Calculated properties

Formula	Space group	Case	measured	Functional	Remark	Result
monoclinic Ca3AgV4(PO4)8	C2/m	-	-	r²SCAN+U	the magnetic order is undecided	max. atomic moment 0.81 μB; magnetization 0.00 T
cubic Sc3SiC	Pm-3m	-	-	r²SCAN	-	theoretical density 3.37 g/cm³; E_hull (compound itself excluded from the hull) -44 meV atom⁻¹; atomisation energy per atom 5.65 eV per atom; total DOS at the Fermi energy 0.47 per eV per atom
tetragonal Ba3GeO5	I4/mcm	-	-	r²SCANh	-	calculated bandgap 4.50 eV
tetragonal Ag2HgSiS4	I-42m	-	-	an optimally tuned hybrid (PBE-based, with a spin-orbit correction)	-	min. direct gap minus Eg (optimally tuned hybrid DFT) 0.15 eV
orthorhombic Nb3Be3Ga2(114) surface	Cmcm	-	-	r²SCAN	-	surface energy σ 2.46 J/m2
defect chalcopyrite cadmium aluminum sulfide	-	-	-	r²SCAN	-	r2SCAN high-frequency relative permittivity 4.65
rhombohedral Sc2BiTe(10-17) surface	R-3m	-	-	r²SCAN+rVV10	-	surface energy σ 0.74 J/m2
Sc7SbS5	Cmcm	face: (0 0 1)	-	r²SCAN+rVV10, with faces that a learned potential relaxed and DFT didn't	-	formation energy of a 5 nm nanoparticle from MLIP-relaxed slabs (no DFT relaxation) -1.694 eV per atom
monoclinic SbTeSe4	P2/m	-	-	optB86b-vdW	-	net magnetic moment μ 0.00 μB per atom
monoclinic Na3GdI2Br4	C2	-	-	r²SCAN	the magnetic order is undecided	max. atomic moment 6.98 μB; magnetization 0.24 T; energetic preference for ferromagnetism over the lowest-lying alternative ordering 0.0 meV per magnetic atom
V2O3(SeO4)2	C2/c	-	-	r²SCAN	-	G 27 GPa; Young modulus 65 GPa
monoclinic N2SeS2O2	C2/c	-	-	HSE06	-	calculated bandgap 2.32 eV
CuPdAsSe2	Cmc21	-	-	r²SCANh	-	V/N 19.4 Å3/atom
triclinic Pb16O15S	P1	nonmagnetic calculation	-	HSE06+D3	-	theoretical density 9.46 g/cm³
cubic Y4Ge3(211) surface	I-43d	-	-	BEEF-vdW, on RPBE's structures	-	adsorption energy ΔE_O calculated with the BEEF-vdW functional -3.08 eV
stumpflite (PtSb)	-	-	-	r²SCAN	-	net magnetic moment μ 0.00 μB per atom
monoclinic GaAl2As3	Cc	-	-	r²SCAN+rVV10	-	net magnetic moment μ 0.00 μB per atom
Hg7In5	C2/m	-	-	r²SCAN	-	V/N 26.2 Å3/atom
monoclinic ScO2 (scandium dioxide)	C2/m	-	-	r²SCANh	-	net magnetic moment μ 0.00 μB per atom
rhombohedral Na6CuGe2(0001) surface	R-3m	-	-	r²SCAN	-	surface energy σ 0.33 J/m2
alpha-gallium germanium telluride	-	-	-	HSE06	-	calculated smallest valence-to-conduction band separation at the same k-point 0.91 eV
RuAsSe	P21/c	-	density 8.11 g/cm³ (arsenopyrite type, 298 K, X-ray density)	r²SCAN	-	theoretical density 7.99 g/cm³; E_hull (compound itself excluded from the hull) 60 meV atom⁻¹; atomisation energy per atom 4.38 eV per atom
Zr3Ru3Ge2B	P-62m	-	-	r²SCAN	-	lowest intraband plasma frequency over all polarization directions 1.34 eV; largest principal value of the plasma frequency tensor 5.81 eV; ωp,a 1.34 eV; plasma frequency along the b axis 1.34 eV; plasma frequency for light polarized along c 5.81 eV; Fermi velocity (RMS average) 4.58 10⁵ m/s
RuAsTe	P21/c	-	-	r²SCAN+rVV10	-	shallow-donor binding energy in the hydrogenic effective-mass approximation 24.2 meV; orbit radius of a donor electron in the hydrogenic model 11.2 Å; static dielectric constant for point-charge screening 25.3
monoclinic Sr5Ga6O14	P21/c	Sn_Ga	-	derived from HSE06, and from the study of a defect (r²SCAN, against HSE06's band edges, with one trapped carrier's self-interaction removed)	-	formation energy of the ionized donor at the CBM 2.60 eV
rhombohedral lanthanum gallium oxide	R-3c	-	-	r²SCAN	-	r2SCAN high-frequency relative permittivity 4.65
tetragonal YTaPt6	P4/mmm	F_i	-	r²SCAN	-	F binding energy (one added atom) 0.27 eV; relaxation volume of one F interstitial 15.9 Å³; ΔM_tot of the cell on adding one F atom 0.00 μB
orthorhombic SrHf44B90	Cmmm	-	-	r²SCAN	-	theoretical density 11.02 g/cm³; E_hull (compound itself excluded from the hull) 23 meV atom⁻¹; atomisation energy per atom 7.25 eV per atom; total DOS at the Fermi energy 0.07 per eV per atom
orthorhombic Y2CuSi	Amm2	-	-	r²SCAN+rVV10	-	heat of formation -0.60 eV per atom
Hf2SnN MAX phase	P63/mmc	(20-21) surface	-	PBEsol	-	surface energy σ 1.55 J/m2
triclinic Na2Mn3O7	P-1	-	volume 11.43 Å³/atom (diffraction)	r²SCAN+U	-	V/N 11.4 Å3/atom
CrNi6Sn	P4/mmm	-	-	r²SCAN	-	incompressibility 191 GPa